Calculated properties

1. rock salt InTe: r2SCAN+rVV10 cell parameter a 6.190 Å [experiment: a = 6.154 Å (NaCl type, metastable, retained from high pressure, X-ray powder diffraction)]
2. gamma-InSe (R3m, #160): DFT (r2SCAN) ΔHf -0.7 eV atom⁻¹ [experiment: formation enthalpy -118 kJ/mol (powder, 298 K, standard enthalpy from Barin's thermochemical tables)]
3. AlSc2 (P63/mmc, #194): hybrid DFT (HSE06) V/N 21 Å3/atom
4. MgSrF4 (P21, #4), geometry: r2SCAN: PBEsol-1/2 theoretical Eg (direct) 10.51 eV
5. α-WB (I41/amd): RPBE isotropic shear modulus 196 GPa, isotropic modulus of elasticity E 492 GPa, orientation-averaged Poisson's ratio 0.253, c11 541 GPa, c12 227 GPa, c13 226 GPa [experiment: WB (β, orthorhombic Bf CrB-type, Cmcm): Young's modulus 608 GPa]
6. MnBi2Te4 (R-3m, #166): DFT-PBE ΔHf -0.2 eV atom⁻¹
7. gamma-CuI (F-43m, #216): rev-vdW-DF2 V/N 27 Å3/atom [experiment: volume 27.74 Å³/atom (diffraction)]
8. BaZnP2O7 (P-1): hybrid DFT (HSE06) cell parameter a 5.328 Å, lattice parameter b 7.506 Å, length of lattice vector c 7.604 Å, angle between the b and c axes 102.76 deg, interaxial angle β 93.07 deg, unit-cell parameter γ 94.14 deg
9. SnTiRh2 (I4/mmm, #139): r2SCAN+rVV10, corrected for spin-orbit coupling ΔHf -0.8 eV atom⁻¹
10. YB6 (Pm-3m): RPBE ΔHf -0.4 eV atom⁻¹
11. K2Si2O5 (Cc, #9): HSE06+D3 theoretical band gap 6.3 eV
12. In4Ba5Te4S7 (Imm2, #44), geometry: r2SCAN-rVV10: CAM-B3LYP theoretical band gap 4.6 eV [experiment: band gap 2.13 eV (optical absorption edge)]